Calculated properties

| Crystal | Space group | System | Theory | Remark | Result | observed |
|---|---|---|---|---|---|---|
| AuCl | - | nanosheet | hybrid DFT (HSE06) | - | calculated lowest direct band-gap energy E_dir 3.446 eV | - |
| HfZrO4 | P-4m2 | - | DFT (PBEsol) | - | volume 11.0 A^3/atom | - |
| rhombohedral Ga2TeSe | R3m | - | r2SCAN+D3(BJ) | - | ΔEf -0.53 eV atom⁻¹ | - |
| orthorhombic CuLiO | Cmme | - | DFT (PBE) | - | Debye temperature ΘD from the average sound velocity 235.9 K | - |
| hexagonal GaInZn2O5 | P6_3/mmc | +4.5% biaxial strain in (0001), no Poisson relaxation | DFT (PBE) | - | harmonic mean of the directional hole effective masses 3.175 mₑ; E_strained − E_unstrained 44.13 meV per atom; average in-plane stress (tensile positive) 11.72 GPa | - |
| MoS2 | - | nanosheet | DFT (PBEsol) | without LO-TO splitting | ω_max(Γ) 472 1/cm | - |
| monoclinic Al2Ga3InN6 | Pm | uniaxial [010] strain of +1% | DFT (PBEsol) | - | volume 11.8 A^3/atom | - |
| CrSi2 | P6422 | -2.25% biaxial strain in the (0001) plane, other dimensions held | GW (G0W0@PBE) | - | calculated lowest direct band-gap energy E_dir 0.781 eV | unstrained CrSi2 (P6222): smallest direct gap 0.67 eV (optical absorption) |
| monoclinic CoFeB2 | P2_1/m | uniaxial [100] strain of +3% | r2SCAN+rVV10 | doubtful | volume 7.9 A^3/atom | - |
| monoclinic AgLiF2 | Cm | uniaxial [100] strain of -0.8% | AM05 | - | electron band mass 0.75 mₑ | - |
| rhombohedral Al4C3 | R-3m | +3% biaxial strain in the (0001) plane | DFT (PBEsol) | - | calculated lowest direct band-gap energy E_dir 1.829 eV | - |
| AgCu3Se2 | R-3m | - | DFT (PBEsol) | - | volume 16.3 A^3/atom | - |
| Pd5InAs | P4/mmm | -1% biaxial strain in the (001) plane | AM05 | - | calculated bandgap energy 0.00 eV | - |
| SnGeTe2 | R-3m | +3.6% biaxial strain in the (0001) plane | DFT (PBEsol) | without LO-TO splitting | ω_max(Γ) 130 1/cm | - |
| Sc2AlN3 | C2/m | - | PET-OMat-S (machine-learned potential) | - | lowest zone-centre optic mode frequency (negative when imaginary) 105.7 1/cm | - |
| cubic CeOTe | F-43m | - | PBE+D3 | - | calculated bandgap energy 0.70 eV | - |
| monoclinic NiCoRuGe6 | C2/m | - | MACE-MPA-0 (machine-learned potential) | - | ΔEf -0.15 eV atom⁻¹ | - |
| Pb2BiNbO6 | P4/mmm | at 2 GPa | DFT (PBEsol) | - | calculated bandgap energy 0.00 eV | - |
| tetragonal Co2KAs2 | I4/mmm | - | DFT (PBEsol) | - | calculated bandgap energy 0.00 eV | band gap 0 eV (a metal, no gap) |
| PbSnSeTe | P4/mmm | at 2 GPa | DFT (PBE) | - | volume 30.9 A^3/atom | - |
| rhombohedral TiSi3C4 | R3m | - | DFT (PBEsol) | - | lowest zone-centre optic mode frequency (negative when imaginary) 107.7 1/cm | - |
| ZrSe2 | - | nanosheet, at the lattice parameters of PtSe2 | hybrid DFT (HSE06) | - | calculated bandgap energy 0.86 eV | - |
| orthorhombic PbZnCdO4 | Pmma | - | DFT (r2SCAN) | - | bulk elastic modulus 138 GPa | - |
| orthorhombic SnGeO4 | Pnc2 | (001) biaxial strain, ε = +3% | DFT (r2SCAN) | - | volume 10.9 A^3/atom | - |